When La4PSeS2 [I-4m2] is calculated with PBEsol, the formation energy is -2.1 eV per atom.

We ran MACE-MPA-0 (machine-learned potential) on SnGe₅ [Cmc2₁] and found that its formation energy is 0.0 eV per atom.

When LaY₆LuSi₈ [Cm] is calculated with PBEsol, the formation energy is -0.9 eV per atom.

We ran HSE06 on L12 NbRu₃ [Pm-3m] (remark: doubtful: it includes the strain energy of another functional's geometry) and found that its formation energy is -0.2 eV per atom.

We ran MACE-MPA-0 (machine-learned potential) on Sc₂ZrIn [I4/mmm] and found that its formation energy is -0.2 eV per atom.

We ran SevenNet-0 (machine-learned potential) on AlInB6N6P2 [C2] (remark: doubtful: it includes the strain energy of another functional's geometry) and found that its formation energy is -0.5 eV per atom.

We ran HSE06 on Ba₅SrSO₅ [Cm] and found that its formation energy is -2.5 eV per atom.

We ran r²SCAN on Ga₆P₂As₃Sb [Cm] and found that its formation energy is -0.4 eV per atom.

When C40 VSi2 [P6222] is calculated with rev-vdW-DF2 (remark: doubtful: it includes the strain energy of another functional's geometry), the formation energy is -0.5 eV per atom. In the lab, it shows a formation enthalpy of -30 kcal/mol (298 K).

We ran PBEsol on YZn3N3 [P63/mmc] and found that its formation energy is -0.6 eV per atom.

We ran PET-OMat-S+D3(BJ) (machine-learned potential) on Au₄ZnCdSi₂Se₈ [Pm] and found that its formation energy is -0.2 eV per atom.

We ran r2SCAN+D4 on a sheet of BiSbSe2Te [R3m] (1 layer) (remark: doubtful: it includes the strain energy of another functional's geometry) and found that its formation energy is -0.2 eV per atom.

We ran HSE06 on A15 Nb₃Sn (remark: doubtful: it includes the strain energy of another functional's geometry) and found that its formation energy is -0.3 eV per atom. When NbSn0.3333 (alloy, Pm-3n) is measured, the formation enthalpy is -21.59 kJ/mol (298 K, Knudsen effusion mass spectrometry at high temperature).

We ran MACE-MPA-0 (machine-learned potential) on Ca₃YHf₂As₆ [C2/m] and found that its formation energy is -1.2 eV per atom.

We ran LDA on SnPtS₂Se₂ [C2/m] (remark: doubtful: it relaxed to a cell whose proportions differ from the given one's by over 8%) and found that its formation energy is -0.5 eV per atom.

When Sr₆Rh₂Ag [P-31m] is calculated with PET-OMat-S (machine-learned potential), the formation energy is -0.2 eV per atom.